DFT results

| compound | space group | case | method | remark | magnetic moment [μ_B/atom] | experiment |
|---|---|---|---|---|---|---|
| Fe2SeTe | Pmmn | (100) surface, 5.8 Å film | vdW-DF-cx | - | 0.85 | - |
| rhombohedral Co1 Pd1 | R-3m, rhombohedral | - | DFT (PBEsol) | - | 1.09 | Co1 Pd1 (alloy, Fm-3m): saturation moment per atom = 1.165 μB (magnetic induction) |
| D03 Fe3Ga | Fm-3m | (110) surface, 4.0 Å film | DFT (PBEsol) | - | 1.83 | - |
| cubic Au1 Co3 | Pm-3m, cubic | - | DFT (PBEsol) | - | 1.30 | - |
| orthorhombic CrAs (010) surface | - | film thickness 7.2 Å | DFT (LDA) | - | 1.38 | - |
| NdNi2Si2 | I4/mmm | (100) surface, 4.0 Å film | DFT (PBEsol) | - | 0.70 | - |
| CoSO | P3m1 | - | PBE+D3(BJ) | - | 0.07 | - |
| Co3Se4 | C2/m | (001) surface, 10.6 Å film | DFT (LDA) | - | 0.00 | - |
| orthorhombic Co2 Fe1 P2 W1 | Pmn21, orthorhombic | - | DFT (PBE) | - | 0.40 | - |
| tetragonal Al1 Co2 Pt1 (100) surface | I4/mmm, tetragonal | film thickness 9.1 Å | DFT (PBEsol) | - | 0.69 | - |
| tetragonal Hf1 O6 Ru1 Sr2 (100) surface | I4/m, tetragonal | film thickness 11.2 Å | DFT (PBEsol) | doubtful | 0.20 | - |
| Ag3 Ni2 | - | (100) thin film, with a thickness of about 8 Å | DFT (PBEsol) | - | 0.06 | - |
| cubic Co3 Mo1 | Pm-3m, cubic | - | DFT (PBE) | - | 0.18 | - |
| FeCo3PtNi3 | P-4m2 | - | WC | - | 1.21 | - |
| monoclinic Cr1 Mo1 Si2 (001) surface | P21, monoclinic | film thickness 4.7 Å | DFT (LDA) | - | 0.01 | - |
| rhombohedral Ni1 Pd1 (10-11) surface | R-3m, rhombohedral | film thickness 7.0 Å | DFT (r2SCAN) | - | 0.60 | - |